| compound | symmetry | method | remark | calculated band gap [eV] | lab value |
|---|---|---|---|---|---|
| C28H20F4N6 | No. 11 | r2SCAN+D3(BJ) | doubtful: the cell isn't fully relaxed | 0.09 | optical gap 0.81 eV (optical charge-transfer band) |